DFT results

When rhombohedral Al₄C₃ (uniaxially strained by -0.5% along [1-100]) is calculated with MGGAC, the calculated bandgap is 2.00 eV. In experiments on unstrained Al4C3 (R-3m), the band gap is 2.3 eV (single crystal, optical absorption).

When Y₂C₃N₆ [C2/m] (+2.4% biaxial strain parallel to (001)) is calculated with PET-OMat-S (machine-learned potential), the mean atomic volume is 13.5 Å³ per atom.

We ran AM05 on MgSrF₂ [R-3m] and found that its near-Fermi-level density of states (DOS, window half-width ≈ 0.2 eV) is 0.286 states/eV per atom and its mean magnitude of the group velocity on the Fermi surface is 5.514 10⁵ m/s.

When Ti₃C₂N [P-3m1] is calculated with mBEEF, the near-Fermi-level density of states (DOS, window half-width ≈ 0.2 eV) is 0.216 states/eV per atom.

We ran r2SCAN meta-GGA on Ba₂CuNiO₄ [C2/m] (ε_biax = -3% in the (001) plane, all other strains zero) and found that its maximum atom-resolved spin moment is 0.560 μ_B, its strain energy per atom is 21.40 meV per atom and its mean in-plane stress (negative in compression) is -7.745 GPa.

When Cd3TeS2 [C2] is calculated with HSE06 hybrid DFT (remark: doubtful; without LO-TO splitting), the highest Γ-point phonon frequency is 300 cm^-1.

We ran r²SCAN+D3(BJ) on Zr₃PtS₄Se₂Te₂ [P1] (remark: doubtful) and found that its average high-frequency dielectric constant is 12.70 and its static refractive index n(0) averaged over directions is 3.563.

When CaAg₃Ga₂ [P6/mmm] is calculated with HSE06 hybrid DFT, the calculated bandgap is 0.00 eV.

We ran HSE06 hybrid DFT on B19 TiAu (+1% biaxial strain parallel to (001)) (remark: doubtful: the average over energy may be far from the value at the Fermi level itself, and can even change the other way) and found that its near-Fermi-level density of states (DOS, window half-width ≈ 0.2 eV) is 0.500 states/eV per atom.

When CoNiAg [I4mm] is calculated with DFT (PBEsol), the K0 is 173 GPa.

We ran r²SCAN+D3(BJ) on GaAlTeS [P3m1] (-0.8% biaxial strain in the (0001) plane) and found that its lattice parameter a is 3.805 angstrom, its unit-cell parameter c is 8.188 angstrom, its mass density is 4.147 g/cm³, its mean nearest-neighbor separation is 2.450 angstrom, its min. S–1NN distance is 2.374 angstrom and its first-shell S bond distance (max.) is 2.374 angstrom.

When ZrGe₂S₅Te [Cm] is calculated with vdW-DF3-opt1, the E_f is -0.63 eV per atom.